First-principles data

Task: estimate the r2SCAN+D3(BJ) result for ZrTiAg (space group I4mm) (-2% uniaxial strain along [100]).
Answer: cell volume per atom 19 Å³/atom

Task: estimate the OFR2 result for ZrV2Ru3 (space group P4/mmm, No. 123) (remark: doubtful: it includes the strain energy of another functional's geometry).
Answer: formation energy -0.4 eV per atom

Q: What does PET-OMat-S+D3(BJ) (machine-learned potential) give for KAu (space group P-6m2)?
A: The cell volume per atom is 36 Å³/atom.

Q: What does DFT-PBEsol give for Li4SSe (space group P4/mmm, No. 123)?
A: The direction-averaged hole mass mh (harmonic mean) is 0.659 m₀, the polycrystalline shear modulus in the Voigt-Reuss-Hill approximation is 29.98 GPa, the E_Hill is 71.36 GPa, the elastic constant C11 is 78.99 GPa and the elastic constant C12 is 16.61 GPa.

Q: What does r2SCAN+D3(BJ)-ATM give for In6PAs5 (space group C222, No. 21)?
A: The direction-averaged hole mass mh (harmonic mean) is 0.057 m₀.

Q: What does hybrid DFT (HSE06) give for Ta2HfC2Si (space group I4mm)?
A: The calculated Eg is 0.0 eV.

Task: estimate the DFT-PBEsol result for TaNbMo8 (space group Cmmm, No. 65) (+1% biaxial strain in the (001) plane).
Answer: ΔE vs. the undeformed cell 3.554 meV/atom and mean biaxial stress (tension positive) 3.740 GPa

Q: What does DFT (LDA) give for Mg4Se3Te (space group Cm, No. 8)?
A: The calculated Eg is 2.0 eV.

Q: What does vdW-DF2 give for Li2WOF5 (space group Cm, No. 8) (remark: doubtful: it includes the strain energy of another functional's geometry)?
A: The formation energy is -3.0 eV per atom.

Task: estimate the hybrid DFT (HSE06) result for NbPt (space group Pmma, No. 51) (+1.8% shear strain between [010] and [001]).
Answer: N(E) within ~0.2 eV of EF 0.621 states/eV per atom, average vF 4.969 10⁵ m/s, ΔE vs. the undeformed cell 1.130 meV/atom and σ_shear 1.222 GPa

Task: estimate the hybrid DFT (HSE06) result for RuCd2 (space group I4/mcm, No. 140).
Answer: N(E) within ~0.4 eV of EF 0.414 states/eV per atom

Task: estimate the DFT (LDA) result for ZrTiFe4 (space group F-43m) (remark: doubtful).
Answer: N(E) within ~0.2 eV of EF 1.144 states/eV per atom, spin polarization ratio near the Fermi energy -12.95 % and largest local magnetic moment (spin contribution) 1.706 μB

Q: What does DFT (r2SCAN) give for IrRh2Pt (space group I4/mmm, No. 139)?
A: The basal-plane ρe-ph at 300 K is 6.655 μΩ·cm, the 300 K lattice-scattering resistivity along c is 9.859 μΩ·cm, the electron-phonon interaction constant lambda is 0.391 and the conduction-electron mean free path at 300 K is 6.935 nm.

Q: What does hybrid DFT (HSE06) give for Mg3BeAs2O (space group P4/mmm, No. 123)?
A: The density is 3.146 g/cm3, the mean NN distance is 2.072 angstrom, the unit-cell edge length a is 3.788 angstrom, the lattice parameter c is 9.113 angstrom and the mean first-shell distance at the As site is 2.031 angstrom.

Task: estimate the r2SCAN+D3(BJ)+SOC result for Ta5Ru (space group C2/m, No. 12) (+3% uniaxial strain along [010]).
Answer: cell volume per atom 17 Å³/atom

Task: estimate the hybrid DFT (HSE06) result for B2 CoGa (space group Pm-3m) (+1% uniaxial strain along [001]) (remark: without LO-TO splitting).
Answer: highest Γ-point phonon frequency 239 cm⁻¹

Q: What does DFT-PBEsol give for HfTiB4 (space group P6/mmm) (2 + 2 superlattice) (remark: doubtful: the average over energy may be far from the value at the Fermi level itself, and can even change the other way)?
A: The N(E) within ~0.4 eV of EF is 0.117 states/eV per atom.

Task: estimate the PET-OMat-S (machine-learned potential) result for HgGa4P4Te (space group R3m, No. 160).
Answer: elastic constant C44 0.52 GPa and Voigt-Reuss-Hill Poisson ratio ν_VRH 0.409

Task: estimate the optB86b-vdW result for CdHgBi2As2 (space group Pm, No. 6).
Answer: cell volume per atom 27 Å³/atom

In the lab, InP (P63mc) shows a band gap of 1.42 eV (nanostructure, 300 K, photoluminescence).
Q: What does evGW0@PBEsol give for wurtzite InP (-3% biaxial strain in the (10-10) plane)?
A: The calculated Eg is 1.4 eV.

Q: What does AM05 give for W6IrAl (space group Pm-3, No. 200)?
A: The cell volume per atom is 15 Å³/atom.

Q: What does r2SCAN+D3(BJ) give for Zr2SnAsTe2 (space group P-4m2, No. 115)?
A: The lowest Γ-point phonon frequency excluding acoustic modes (imaginary reported as negative) is 78.64 cm⁻¹.

Task: estimate the LAK result for NaRa2O6Br (space group Fm-3m, No. 225).
Answer: calculated Eg 1.3 eV

Q: What does RPA@r2SCAN give for RbInO2 (space group R-3m, No. 166)?
A: The formation energy is -1.8 eV per atom.